At the r²SCAN+D3(BJ) level, Cd substituting for In in InGaPSb in P3m1 (1 in 9) (remark: doubtful: it includes the strain energy of another functional's geometry) shows a substitution energy of 0.15 eV.
According to PBEsol, a (10-10)-oriented surface of hexagonal ThNiIn in P-62m (12.5 Å film) has a calculated band gap of 0.00 eV.
According to PBE, O substituting for N in GaAlNP in P3m1 (1 in 9) (remark: doubtful) has a net spin moment of the cell of 0.480 μB and a largest spin moment on one atom of 0.016 μB.
At the revPBE+D3(BJ) level, a neutral Bi_i center in trigonal Bi2O2S in P-3m1 (30-atom cell, from the pure elements) (remark: doubtful: it includes the strain energy of another functional's geometry) shows a formation energy of 4.17 eV.
According to LDA, monoclinic Si4CGe3 in Pm has a calculated gap between filled and empty levels of 0.000 eV.
According to PBE+D3(BJ), a Te_S center (site 3 of 3) in trigonal ordered VS1.5Se0.5 in P3m1 (1 in 12) has a lattice constant a of 3.198 Å, a lattice constant c of 12.06 Å, a mean distance from the doped site to its 3 nearest neighbours of 2.670 Å and a change in volume per atom of 3.626 %.
At the PBE level, a (010)-oriented surface of monoclinic PbSiGe2 in Cm (10.5 Å film) shows a surface energy of 0.65 J/m².
According to PBE, a (110)-oriented surface of CsCl-type FeRh (12.6 Å film) has a magnetic moment of 2.10 μB per atom.
At the PBE level, the (100) surface of In5P4As in I-4m2 (8.5 Å film) shows a mean distance to the nearest neighbour of 2.566 Å, a distance between the film's outermost nuclei of 7.003 Å and a shortest distance between two atoms of 2.544 Å.
According to EAM (force field), orthorhombic Fe2PdPt5 in Fmmm has a bulk modulus of 264 GPa.
According to rev-vdW-DF2, a Zn_Ge center in monoclinic ordered WGe0.5Si1.5 in P2/m (1 in 4) has a density of states within about 0.4 eV of the Fermi level of 0.251 states/eV per atom.
At the PBEsol level, a (100)-oriented surface of tetragonal LaCu2Si2 in I4/mmm (8.2 Å film) shows a mean distance to the nearest neighbour of 2.503 Å, a distance between the film's outermost nuclei of 6.332 Å and a shortest distance between two atoms of 2.331 Å.
At the PET-OMat-S (machine-learned potential) level, the (11-20) surface of Ag2CuAl in P3m1 (7.1 Å film) shows a surface energy of 1.00 J/m².
According to r2SCAN, a (110)-oriented surface of tetragonal TaTe4 in P4/mcc (13.8 Å film) has a work function of 3.95 eV.
According to SCAN, a slab model of the (11-20) surface of WTiC2 (about 8 Å thick ({110} on the underlying cubic axes)) has a work function of 4.13 eV.
According to PBEsol, a (010)-oriented surface of monoclinic ordered Hf0.5Zr0.5O2 in Pc (15.9 Å film) (remark: doubtful: it includes the strain energy of another functional's geometry) has a surface energy of 1.61 J/m².
According to HSE06, a Ge_As center in a sheet of BAs (1 in 16) (remark: doubtful: the run may have ended in a false, metastable or unconverged electronic or spin state) has a work function of 4.97 eV.
According to mBJ, Se substituting for Sb in GaAlSbBi in R3m (1 in 7) has a calculated gap between filled and empty levels of 0.000 eV.
According to revPBE, orthorhombic Pb4HfZrTi2O12 in Imm2 has a hole mass (harmonic mean over directions) of 0.600 m_e.
At the PBE level, a neutral Li_In center in cubic LiIn in Pm-3m (32-atom cell) shows a density of states within about 0.4 eV of the Fermi level of 0.330 states/eV per atom.
According to PBE, a neutral V_Zn center (site 2 of 4) in orthorhombic CdZn4S4Se in Imm2 (30-atom cell) (remark: doubtful) has a net spin moment of the cell of 0.450 μB and a largest spin moment on one atom of 0.092 μB.
Measurements on bulk InSe (R3m) find a band gap of 1.35 eV (at an unstated temperature, from exciton peaks in transmission). At the HSEsol level, the (010) surface of InSe in Pnnm (5.6 Å film) shows a calculated band gap of 0.00 eV.
According to MACE-MPA-0+D3(BJ) (machine-learned potential), a neutral V_Se center in hexagonal BeSe in P63mc (under -3% of biaxial strain in the (0001) plane, 36-atom cell, Se-rich) has a formation energy of 3.83 eV.
At the PBEsol level, a Cl_O center (site 2 of 4) in monoclinic ordered Si0.25Ge0.75O2 in C2 (12.5% Cl) shows a lattice constant a of 7.306 Å, a lattice constant b of 7.391 Å, a lattice constant c of 8.005 Å, a mean distance from the doped site to its 2 nearest neighbours of 2.527 Å and a change in volume per atom of 20.88 %.